Computed values

monoclinic InVO4 [C2/m] by r²SCAN → length of lattice vector a 10.30 Å, lattice parameter b 9.429 Å, lattice parameter c 7.058 Å, crystal density 4.603 g cm⁻³, mean nearest-neighbor separation 1.769 Å, lattice angle β of the conventional cell 104.8 deg; vs expt.: a = 10.271, b = 9.403, c = 7.038 Å (powder X-ray diffraction, on the paper's own axes); InVO4 (phase not stated): density 4.61 g/cm³ (crystalline phase)
rhombohedral ordered CdS0.2Se0.2Te0.6 [R3m], uniaxial strain ∥ [0001]: -0.8% by HSE06 → length of lattice vector a 4.495 Å, lattice parameter c 54.61 Å, crystal density 5.505 g cm⁻³, mean nearest-neighbor separation 2.694 Å, minimum first-shell coordination distance d_min of Se 2.650 Å, distance from selenium to the furthest atom in its first coordination sphere 2.709 Å
monoclinic ordered Mg2Ta0.5Nb0.5N3 [C2] by r²SCAN → length of lattice vector a 5.353 Å, lattice parameter b 9.257 Å, lattice parameter c 5.349 Å, crystal density 6.055 g cm⁻³, mean nearest-neighbor separation 2.126 Å, lattice angle β of the conventional cell 109.7 deg
cubic Li [Im-3m] by r²SCAN → length of lattice vector a 3.477 Å, crystal density 0.548 g cm⁻³, mean nearest-neighbor separation 3.011 Å, minimum first-shell coordination distance d_min of Li 3.011 Å, distance from lithium to the furthest atom in its first coordination sphere 3.011 Å; vs expt.: a = 3.491 Å (bcc, 0 K), density 0.542 g/cm³ (300 K)
In2Ga4PAs5 [Pmm2], -2.4% uniaxial strain along [001] by HSE06 → length of lattice vector a 4.119 Å, lattice parameter b 12.35 Å, lattice parameter c 5.662 Å, crystal density 5.268 g cm⁻³, mean nearest-neighbor separation 2.452 Å, minimum first-shell coordination distance d_min of Ga 2.371 Å
defect chalcopyrite MnGa2Se4, -1.2% (001) biaxial strain by HSE06 → length of lattice vector a 5.679 Å, lattice parameter c 10.99 Å, crystal density 4.782 g cm⁻³, mean nearest-neighbor separation 2.441 Å, minimum first-shell coordination distance d_min of Se 2.421 Å, distance from selenium to the furthest atom in its first coordination sphere 2.560 Å; vs expt.: unstrained MnGa2Se4 (defect chalcopyrite, I-4): a = 5.677, c = 10.761 Å
ScTe [P63/mmc], at 3 GPa by r²SCAN → length of lattice vector a 4.070 Å, lattice parameter c 13.61 Å, crystal density 5.873 g cm⁻³, mean nearest-neighbor separation 2.879 Å, minimum first-shell coordination distance d_min of Sc 2.858 Å, distance from scandium to the furthest atom in its first coordination sphere 2.945 Å; vs expt.: ScTe (P63/mmc) at ambient pressure: a = 4.097, c = 13.602 Å (293 K, diffraction); ScTe (hexagonal, P63/mmc) at ambient pressure: density 5.65 g/cm³ (298 K)
CuAlI4 [I-4] by PBEsol → length of lattice vector a 6.147 Å, lattice parameter c 11.31 Å, crystal density 4.651 g cm⁻³, mean nearest-neighbor separation 2.565 Å
tetragonal VMn2Ga [I4/mmm] by r²SCAN (remark: doubtful) → length of lattice vector a 4.276 Å, lattice parameter c 6.061 Å, crystal density 6.908 g cm⁻³, mean nearest-neighbor separation 2.620 Å, average nearest-neighbor distance around Ga (CN = 8) 2.621 Å
Sr2AlO3H [I4mm], at 6 GPa by r²SCAN → length of lattice vector a 3.704 Å, lattice parameter c 12.52 Å, crystal density 4.856 g cm⁻³, mean nearest-neighbor separation 2.092 Å, minimum first-shell coordination distance d_min of H 2.262 Å, distance from hydrogen to the furthest atom in its first coordination sphere 2.734 Å
CsCl-type YCu by r²SCAN → length of lattice vector a 3.464 Å, crystal density 6.091 g cm⁻³, mean nearest-neighbor separation 3.000 Å, average nearest-neighbor distance around Y (CN = 8) 3.000 Å; vs expt.: a = 3.477 Å (CsCl type)
rhombohedral BaSbO3 [R-3] by HSE06 → length of lattice vector a 5.996 Å, lattice parameter c 14.62 Å, crystal density 6.722 g cm⁻³, mean nearest-neighbor separation 2.188 Å, minimum first-shell coordination distance d_min of O 2.002 Å, distance from oxygen to the furthest atom in its first coordination sphere 2.248 Å
tetragonal Zr2AgCu [P4mm] by r²SCAN → length of lattice vector a 3.383 Å, lattice parameter c 6.528 Å, crystal density 7.863 g cm⁻³, mean nearest-neighbor separation 2.818 Å, average nearest-neighbor distance around Zr (CN = 14) 3.139 Å
monoclinic ordered RaSr0.5Ca0.5Br4 [C2/m] by r²SCAN → length of lattice vector a 17.58 Å, lattice parameter b 5.422 Å, lattice parameter c 9.345 Å, crystal density 4.616 g cm⁻³, mean nearest-neighbor separation 3.168 Å, lattice angle β of the conventional cell 100.0 deg
cubic Cs2LiInCl6 [Fm-3m], pressure: 1 GPa by r²SCAN → length of lattice vector a 10.21 Å, crystal density 3.743 g cm⁻³, mean nearest-neighbor separation 2.747 Å, average In-site bond length (6 nearest neighbors) 2.524 Å
GeTe2 [Fdd2] by r²SCAN → length of lattice vector a 13.56 Å, lattice parameter b 25.96 Å, lattice parameter c 7.822 Å, crystal density 4.746 g cm⁻³, mean nearest-neighbor separation 2.595 Å
rhombohedral CdIn4Sb4S [R3m] by r²SCAN → length of lattice vector a 4.572 Å, lattice parameter c 55.34 Å, crystal density 5.424 g cm⁻³, mean nearest-neighbor separation 2.743 Å
monoclinic Hf2Zr4B3C [C2] by r²SCAN → length of lattice vector a 5.890 Å, lattice parameter b 10.15 Å, lattice parameter c 5.883 Å, crystal density 7.683 g cm⁻³, mean nearest-neighbor separation 2.348 Å, lattice angle β of the conventional cell 109.6 deg
smithsonite (ZnCO3), pressure: 4.5 GPa by r²SCAN → length of lattice vector a 4.619 Å, lattice parameter c 14.69 Å, crystal density 4.604 g cm⁻³, mean nearest-neighbor separation 1.442 Å, minimum first-shell coordination distance d_min of C 1.282 Å, distance from carbon to the furthest atom in its first coordination sphere 1.282 Å; vs expt.: ZnCO3 (R-3c) at ambient pressure: density 4.4 g/cm³ (298 K); ZnCO3 (calcite type (smithsonite), R-3c) at ambient pressure: a = 4.653, c = 15.025 Å (299 K, X-ray diffraction)
rhombohedral Sn3Si4C3 [R3m], +2% (0001) biaxial strain by r²SCAN → length of lattice vector a 3.726 Å, lattice parameter c 46.13 Å, crystal density 4.530 g cm⁻³, mean nearest-neighbor separation 2.076 Å, minimum first-shell coordination distance d_min of Sn 2.271 Å, distance from tin to the furthest atom in its first coordination sphere 2.816 Å
GaAl4N5 [I-4] by r²SCAN → length of lattice vector a 6.947 Å, lattice parameter c 4.395 Å, crystal density 3.878 g cm⁻³, mean nearest-neighbor separation 1.895 Å, minimum first-shell coordination distance d_min of N 1.888 Å, distance from nitrogen to the furthest atom in its first coordination sphere 1.957 Å
monoclinic K2HSBr [P21/m] by r²SCAN → length of lattice vector a 6.600 Å, lattice parameter b 4.827 Å, lattice parameter c 8.967 Å, crystal density 2.239 g cm⁻³, mean nearest-neighbor separation 2.340 Å, lattice angle β of the conventional cell 96.89 deg
rhombohedral ordered Si0.5Ge0.125Sn0.375 [R3m], +2% (0001) biaxial strain by r²SCAN → length of lattice vector a 4.227 Å, lattice parameter c 40.89 Å, crystal density 4.261 g cm⁻³, mean nearest-neighbor separation 2.515 Å, minimum first-shell coordination distance d_min of Sn 2.580 Å, distance from tin to the furthest atom in its first coordination sphere 2.727 Å
rhombohedral LuRhF6 [R-3] by PBEsol (remark: doubtful) → length of lattice vector a 5.401 Å